Simulation summary

triclinic KF5 (P-1)
functional: DFT (r2SCAN)
smallest fluorine–fluorine separation d_min: 1.46 angstrom
K–F nearest-neighbor distance: 2.63 angstrom

cubic KLi4Ag3Cl12 (Im-3)
functional: DFT (r2SCAN)
D_sw: 62 meV Å²
A_ex: 0.12 pJ/m

monoclinic MgCoP4O12 (C2/c), at 300 K
functional: r²SCAN+U
ω at 90% κ_ph accumulation: 212 cm^-1

monoclinic Bi2Te2S (P21/m)
functional: r²SCAN + spin-orbit coupling
remark: The undoped crystal's own electrons and holes change the coefficient by 10 μV/K or more up to 10¹⁹ per cm³ at 300 K, up to 10²⁰ at 600 K and up to 10²¹ at 900 K, and the second set's often at heavier doping and lower temperature too. Those values, of which some even have their sign reversed, hang on the gap, and on giving electrons and holes the same relaxation time. r2SCAN usually makes a gap too narrow. HSE06 gives these bands a gap of 0.18 eV
Seebeck coeff. (intrinsic, 3rd most conductive direction, 300 K): 1 uV/K

tetragonal Pd2AuBi2 (P4/mbm)
functional: DFT (r2SCAN)
V_zz at the Au nucleus: 18.8 ×10²¹ V/m²
electric field gradient asymmetry η at the gold nucleus: 0.00

orthorhombic SrZn2O3 (Immm), Al_Zn, in the growth that favours it most
functional: r²SCAN with HSE06 band edges
remark: further charges may be stable
defect formation enthalpy with the Fermi energy at midgap: -0.39 eV

rhombohedral cesium hexafluoroaurate (CsAuF6) (R-3)
functional: DFT (r2SCAN)
V_zz at the Au nucleus: 0.49 ×10²¹ V/m²
electric field gradient asymmetry η at the gold nucleus: 0.00

tetragonal Ca2BiAs (P4/mmm)
functional: r²SCAN+rVV10
fraction of daylight transmitted by a 10-nm-thick film: 55 %

TiN(001)/MgAl2O4(001) interface
functional: r²SCAN+rVV10
remark: this method failed a lab check: a work of adhesion's change between two substrates
Young's contact angle: 55 degrees

orthorhombic LaYCo (Immm)
functional: DFT (r2SCAN)
volumetric mass density: 5.84 g/cm^3

ScVTe2O8 (P21/c), Te on V's site, in the growth that favours it most
functional: r²SCAN+rVV10 with HSE06 band edges
defect formation enthalpy with the Fermi energy at midgap: 1.38 eV

monoclinic Ba3Sr2Ti5O15 (C2/m), on the r2SCAN structure
functional: G0W0 from r²SCAN
calculated lowest direct bandgap: 3.37 eV
experimental value: Ba0.6Sr0.4TiO3 (alloy, Pm-3m): smallest direct gap = 3.55 eV (film, optical transmission)

dolomite-type MgSn(BO3)2, Sb_Sn, in the growth that favours it most
functional: r²SCAN with HSE06 band edges
formation energy (charge 0, Fermi level at VBM): 1.27 eV

monoclinic MgBeSe2 (Cm)
functional: DFT (r2SCAN)
rms atomic displacement of magnesium per Cartesian direction at 0 K: 0.059 angstrom
rms atomic displacement of beryllium per Cartesian direction at 0 K: 0.071 angstrom
rms atomic displacement of selenium per Cartesian direction at 0 K: 0.043 angstrom

IrCu2Al4 (Cmmm)
functional: DFT (r2SCAN)
V_zz at the Ir nucleus: 7.88 ×10²¹ V/m²
electric field gradient asymmetry η at the iridium nucleus: 0.37
size of the Ir NMR quadrupolar coupling C_Q: 155 MHz
highest-frequency Ir NQR line: 79.5 MHz

monoclinic AgGa(SeO4)2 (C2/m), at 300 K
functional: DFT (r2SCAN)
four-phonon scattering as a percentage of all scattering of heat-carrying phonons: 18
wave-like tunneling share of κ_L in percent: 24

BiMnO3 (C2/c)
functional: PBE0
calculated lowest direct bandgap: 2.98 eV
experimental value: band gap = 0.9 eV (monoclinic distorted perovskite, powder, soft X-ray emission and absorption)

triclinic CeHf3O8 (P-1), Al_Hf, site 2i at 0.23 0.71 0.99, in the growth that favours it most
functional: r²SCAN with HSE06 band edges
remark: further charges may be stable
formation energy (charge -1, Fermi level at VBM): 3.34 eV

Sb(0001) on BN(110) (zinc blende structure)
functional: r²SCAN+rVV10
interlayer distance at the interface: 3.35 angstrom

Ti3Ni2Ir (Cmmm)
functional: DFT (r2SCAN)
V_zz at the Ir nucleus: -11.2 ×10²¹ V/m²
electric field gradient asymmetry η at the iridium nucleus: 0.70

FeSe2 (Pa-3), F on Se's site
functional: hybrid DFT (HSE06)
(+/0) thermodynamic transition level above the valence band edge: 0.61 eV
(+/0) thermodynamic transition level below the conduction band edge: 0.97 eV

hexagonal barium oxychloride (Ba4OCl6) (P63mc), electrons as charge carriers
functional: HSE06 + spin-orbit coupling
S at carrier concentration 1e+20 cm⁻³ and T = 300 K: -70 uV/K

cubic RaHg4F12 (Im-3m)
functional: DFT (r2SCAN)
V_zz at the Hg nucleus: -6.97 ×10²¹ V/m²
electric field gradient asymmetry η at the mercury nucleus: 0.00
size of the Hg NMR quadrupolar coupling C_Q: 65.2 MHz
highest-frequency Hg NQR line: 32.6 MHz

14H-silicon carbide
functional: DFT (r2SCAN)
largest component of the Pockels tensor: 0.34 pm/V
largest product of the cubed refractive index and the Pockels coefficient: 5.93 pm/V
max. EO figure of merit n³r/ε_r (ε_r parallel to the field): 0.58 pm/V

Cu2SiSe3 (Cc)
functional: GW (G0W0 from r²SCAN)
calculated band gap: 1.36 eV

Y2IrPt3Ge4 (P-4m2)
functional: DFT (r2SCAN)
V_zz at the Ir nucleus: -12.4 ×10²¹ V/m²
electric field gradient asymmetry η at the iridium nucleus: 0.00
size of the Ir NMR quadrupolar coupling C_Q: 246 MHz
highest-frequency Ir NQR line: 123 MHz

orthorhombic Ba2AuF6 (Cmce)
functional: DFT (r2SCAN)
size of the Au NMR quadrupolar coupling C_Q: 77.2 MHz
highest-frequency Au NQR line: 40.7 MHz

I41md NbP(001) on P63/mmc Tc(0001)
functional: r²SCAN+rVV10
remark: the work of separation and contact potential missed their lab checks
work per unit area to separate the interface into two free surfaces: 4.09 J/m²
shortest interfacial contact distance: 2.34 angstrom
Φ(NbP) − Φ(Tc): -0.17 eV

orthorhombic RbHfF5 (Cmce), Nb_Hf, in the growth that favours it most
functional: r²SCAN with HSE06 band edges
formation energy (charge +1, Fermi level at VBM): -5.12 eV
formation energy (charge 0, Fermi level at VBM): 0.41 eV
formation energy (charge -1, Fermi level at VBM): 7.74 eV

Ca2Rh3Au (R-3m)
functional: DFT (r2SCAN)
V_zz at the Au nucleus: -32.7 ×10²¹ V/m²
electric field gradient asymmetry η at the gold nucleus: 0.00
size of the Au NMR quadrupolar coupling C_Q: 432 MHz
highest-frequency Au NQR line: 216 MHz

trigonal AgMnIrCl6 (P-31c), 193Ir Mössbauer spectroscopy
functional: DFT (r2SCAN)
iridium quadrupole splitting Δ: -0.05 mm/s
V_zz at the Ir nucleus: -0.34 ×10²¹ V/m²
electric field gradient asymmetry η at the iridium nucleus: 0.00

orthorhombic NaTeBr4 (Cccm)
functional: r²SCAN+rVV10
fraction of daylight transmitted by a 10-nm-thick film: 69 %